monoclinic HfSnS3Se (space group Cm, #8), 2D sheet, 2 layers by PBE+D3(BJ) (remark: doubtful) -> VBM depth below vacuum 6.40 eV
KAlMo2O8 (space group P-3m1), (10-10) surface, 4.9 Å film by PBE -> surface energy 1.92 J/m²
rhombohedral zinc silicon phosphide(11-20) surface (space group R3m, #160), 5.7 Å film by PBEsol -> average DOS within approximately ±0.2 eV of the Fermi level 0.351 states/eV per atom
trigonal HfSnS4 (space group P-3m1, #164) by PBE0 -> calculated max. energy gap near EF 2.456 eV, calculated E_LUMO − E_HOMO 2.456 eV
trigonal HfWCN (space group P3m1, #156), neutral C_N, 36-atom cell by RPBE -> average DOS within approximately ±0.4 eV of the Fermi level 0.395 states/eV per atom
Rb2AlGaO4 (space group I-4m2) by SevenNet-0+D3(BJ) (machine-learned potential) -> volume per atom 17.4 A^3/atom
cubic Mg4SnSiO8 (space group F-43m, #216), Al_Mg, 1 in 8 by PBE -> calculated max. energy gap near EF 2.594 eV, calculated E_LUMO − E_HOMO 0.000 eV
orthorhombic Zn3SSe2(100) surface (space group Cmc21, #36), 5.9 Å film by Stillinger-Weber (force field) -> surface energy 0.97 J/m²
orthorhombic CoNiRu(010) surface (space group Imm2, #44), 3.5 Å film by PET-OMat-S (machine-learned potential) -> surface energy 2.54 J/m²
orthorhombic In3PAs2(010) surface (space group Imm2, #44), 6.3 Å film by HSE06 -> electron affinity (EA) 4.34 eV
trigonal Pt2SSeTe2 (space group P3m1, #156), 2D sheet, 1 layer by PET-MAD-S 1.6 (machine-learned potential) (remark: doubtful: it includes the strain energy of another functional's geometry) -> ΔEf -0.36 eV atom⁻¹
NiCu (space group P4/nmm), neutral Cu-on-Ni antisite, 32-atom cell by WC -> highest spin moment of any atom 0.403 μ_B
hexagonal antiperovskite BiBa3N by WC -> ΔEf -1.09 eV atom⁻¹
anatase hafnium oxide(001) surface (space group I41/amd, #141), 5.2 Å film by HSE06@PBE -> calculated lowest direct band-gap energy E_dir 5.525 eV [experiment: bulk HfO2 (monoclinic, P21/c): smallest direct gap 5.61 eV (powder, 300 K, diffuse reflectance)]
orthorhombic W2IrPt (space group Pmm2, #25), neutral V_Pt, 32-atom cell by PBE -> average DOS within approximately ±0.4 eV of the Fermi level 0.633 states/eV per atom
W3MoTe8 (space group P-6m2), As substituting for Te (site 1 of 4), 4.17% As by r2SCAN -> calculated max. energy gap near EF 0.439 eV, calculated E_LUMO − E_HOMO 0.000 eV
hexagonal Li3Ag(0001) surface (space group P63/mmc, #194), 9.3 Å film by RPBE (remark: doubtful: it includes the strain energy of another functional's geometry) -> surface energy 0.55 J/m²
monoclinic Cs2O6BrCl (space group Cm, #8) by PBEsol -> incompressibility 17 GPa
rhombohedral Ti2CO (space group R-3m, #166), N_C, 1 in 7 by PBEsol -> average DOS within approximately ±0.4 eV of the Fermi level 0.397 states/eV per atom
hexagonal TaWS4 (space group P-6m2, #187), Sb_Ta, 1 in 4 by MACE-MPA-0 (machine-learned potential) (remark: doubtful: it includes the strain energy of another functional's geometry) -> ΔE_sub 4.74 eV
tetragonal BiCuSeO (space group P4/nmm, #129) by PET-OMat-S (machine-learned potential) -> volume per atom 17.7 A^3/atom
rhombohedral ordered AlP0.375As0.625 (space group R3m, #160), neutral V_Al (site 8 of 8), 48-atom cell by LAK (remark: doubtful: the moment doesn't fit the electron count, so bands are partly filled on this k-mesh) -> net spin magnetisation per cell 1.667 μ_B, highest spin moment of any atom 0.270 μ_B
monoclinic HfTi2VO8 (space group P2/m, #10) by PBEsol -> highest spin moment of any atom 0.949 μ_B
monoclinic ordered GaAs0.8Sb0.2(010) surface (space group Cm, #8), 8.3 Å film by PET-MAD-S 1.6 (machine-learned potential) -> surface energy 0.63 J/m²